According to DFT (PBEsol), Mg4PtPdGe2 (space group P-6m2) has a calculated E$_{g}$ of 0.0 eV.

According to HSE06 hybrid DFT, orthorhombic CsRbLi$_{4}$Sb$_{2}$ (space group Pmm2) has a calculated E$_{g}$ of 1.3 eV.

At the DFT (PBEsol) level, HfNbW2C4 (space group Cmmm) shows a DOS within ~0.2 eV of E$_{F}$ of 0.341 states/eV per atom, an isotropic shear modulus μ (Hill approximation) of 213.3 GPa, an isotropic Young's modulus in the Voigt–Reuss–Hill (VRH) scheme of 528.5 GPa, a VRH Poisson's ratio of 0.239, a longitudinal sound speed in the polycrystalline material of 6.864 km s⁻¹ and a shear sound speed (polycrystalline) of 4.022 km s⁻¹.

At the r2SCAN meta-GGA level, rhombohedral ZnS (space group R3m) shows an atomic volume of 20 Å³ per atom. When ZnS (P63mc) is measured, the volume is 19.81 Å³/atom (diffraction).

At the DFT-LDA level, Al4Sn (space group I4/m) shows a minimum optical phonon frequency ω$_{min}$ at the Γ point (imaginary modes negative) of 109.6 cm⁻¹.

According to optPBE-vdW, K2Li4PSb (space group Pmm2) has a minimum optical phonon frequency ω$_{min}$ at the Γ point (imaginary modes negative) of 61.53 cm⁻¹.

According to HSE06 hybrid DFT, Zn5S3SeTe (space group R3m) (+1.5% biaxial strain in the (10-10) plane) has an atomic volume of 23 Å³ per atom.

At the r2SCAN meta-GGA level, orthorhombic Pb$_{3}$ZnSe$_{4}$ (space group Amm2) shows a formation energy from the elements of -0.6 eV/atom.

According to SevenNet-l3i5 (machine-learned potential), rhombohedral SrPdBi$_{2}$O$_{6}$ (space group R3) (remark: doubtful: the cell is unstable against strain in DFT) has a C44 of 32.39 GPa, a VRH Poisson's ratio of 0.410, a longitudinal sound speed in the polycrystalline material of 4.103 km s⁻¹, a shear sound speed (polycrystalline) of 1.605 km s⁻¹ and a Debye temperature Θ$_{D}$ from the average sound velocity of 216.5 K.

According to r2SCAN meta-GGA, monoclinic InAlSe$_{2}$ (space group C2/c) has a shear sound speed (polycrystalline) of 1.584 km s⁻¹ and a Debye temperature Θ$_{D}$ from the average sound velocity of 173.9 K.

At the r2SCAN+D3(BJ) level, rhombohedral Ca$_{3}$Sb$_{2}$S$_{4}$Te$_{2}$ (space group R$\bar{3}$m) ((0001) plane strained biaxially by -1.5%) shows a cell length a of 4.015 Å, a c-axis lattice parameter of 60.66 Å, a theoretical density of 4.395 g/cm³, a mean NN distance of 2.864 Å, a shortest bond length from Ca to its first coordination sphere of 2.822 Å and a distance from calcium to the furthest atom in its first coordination sphere of 2.834 Å.

According to PET-OMAD-S (machine-learned potential), monoclinic Sn$_{5}$Si$_{7}$ (space group Cm) has an isotropic shear modulus μ (Hill approximation) of 20.86 GPa, an isotropic Young's modulus in the Voigt–Reuss–Hill (VRH) scheme of 54.99 GPa, a VRH Poisson's ratio of 0.318, a Vickers hardness (empirical model) of 3.150 GPa, a longitudinal sound speed in the polycrystalline material of 4.411 km s⁻¹ and a shear sound speed (polycrystalline) of 2.279 km s⁻¹.

According to PBEsol+SOC, tetragonal ZrRh$_{2}$Cu (space group P4/mmm) has a DOS within ~0.2 eV of E$_{F}$ of 0.872 states/eV per atom and an average band velocity magnitude at E$_{F}$ of 2.923 10⁵ m/s.

According to HSE06 hybrid DFT, monoclinic Ga$_{3}$AlN$_{3}$As (space group Pm) ((001) plane strained biaxially by -2.4%) has an atomic volume of 13 Å³ per atom.

At the DFT-LDA level, cubic CuIn$_{2}$ (space group Fm$\bar{3}$m) shows an atomic volume of 20 Å³ per atom.

At the DFT (PBEsol) level, monoclinic BiSbV$_{2}$O$_{8}$ (space group P2) ((100) plane strained biaxially by +4.5%) (remark: without LO-TO splitting) shows a maximum zone-center phonon frequency (no LO-TO splitting) of 884 cm⁻¹.

At the DFT (PBEsol) level, monoclinic Mg$_{2}$Sn$_{2}$Se$_{3}$Te (space group Cm) shows an atomic volume of 25 Å³ per atom.

According to DFT (PBEsol), orthorhombic Al$_{5}$Ga (space group Cmmm) (lattice parameters set to Al$_{5}$Si values) has a DOS within ~0.2 eV of E$_{F}$ of 0.383 states/eV per atom.

According to r2SCAN meta-GGA, CsGaTe2 (space group C2) (remark: without LO-TO splitting) has a maximum zone-center phonon frequency (no LO-TO splitting) of 240 cm⁻¹.

According to DFT (PBEsol), tetragonal Li$_{2}$MgCdAs$_{2}$ (space group P$\bar{4}$m2) has a Debye temperature Θ$_{D}$ from the average sound velocity of 350.5 K.

According to PET-OMat-S (machine-learned potential), triclinic Mn$_{2}$As$_{3}$P$_{5}$ (space group P1) has a formation energy from the elements of -0.2 eV/atom.

At the LDA (VWN) level, monoclinic TaWSe$_{3}$S (space group Pm) ((001) plane strained biaxially by -1.5%) shows a DOS within ~0.2 eV of E$_{F}$ of 0.558 states/eV per atom.

At the r2SCAN+D3(BJ)-ATM level, tetragonal GaVO$_{4}$ (space group I4$_{1}$/amd) (lattice parameters set to ScVO$_{4}$ values) shows a minimum optical phonon frequency ω$_{min}$ at the Γ point (imaginary modes negative) of -96.43 cm⁻¹, a relative permittivity ε$_{r}$ (electronic contribution, averaged over directions) of 4.996, an isotropically averaged refractive index n(λ → ∞) of 2.235 and a n$_{e}$ − n$_{o}$ of 0.052.

At the mBJ level, rhombohedral Mg$_{7}$CdO$_{8}$ (space group R$\bar{3}$m) shows a calculated E$_{g}$ of 4.1 eV.

According to DFT-LDA, monoclinic Ag$_{2}$ZnSiS$_{3}$Se (space group Cm) has a conduction-band effective mass of 0.16 m_0.

At the DFT-LDA level, BaMg2SeS2 (space group Immm) (remark: doubtful: it includes the strain energy of another functional's geometry) shows an excess enthalpy over a mechanical mixture of Immm BaMg$_{2}$S$_{3}$ and Immm BaMg$_{2}$Se$_{3}$ of -9.606 meV/atom.

According to r2SCAN meta-GGA, trigonal RuAg (space group P3m1) has a DOS within ~0.2 eV of E$_{F}$ of 0.788 states/eV per atom, a spin polarization P close to the Fermi level of -15.72 %, a maximum spin magnetic moment on a single atom of 1.234 μ_B, a Drude plasma energy ħω_p averaged over directions of 6.028 eV, a ħω_p,ab of 6.753 eV and a Drude ħω_p (c-axis component) of 4.220 eV.

At the r2SCAN meta-GGA level, orthorhombic AgTlSe (space group Pnma) shows a minimum optical phonon frequency ω$_{min}$ at the Γ point (imaginary modes negative) of 22.47 cm⁻¹.

According to DFT-LDA, tetragonal CaIrSn (space group P4/nmm) ((001) plane strained biaxially by +3%) has a DOS within ~0.2 eV of E$_{F}$ of 0.575 states/eV per atom.

At the MACE-MPA-0 (machine-learned potential) level, cubic RhPdZnGa (space group F$\bar{4}$3m) shows an atomic volume of 14 Å³ per atom.

At the DFT-LDA level, rock salt ZrC (+3% (110) biaxial strain, out-of-plane dimension fixed) shows a minimum optical phonon frequency ω$_{min}$ at the Γ point (imaginary modes negative) of 370.4 cm⁻¹.

According to r2SCAN meta-GGA, orthorhombic CaHAs (space group Pnma) (remark: doubtful) has a relative permittivity ε$_{r}$ (electronic contribution, averaged over directions) of 7.180 and an isotropically averaged refractive index n(λ → ∞) of 2.680.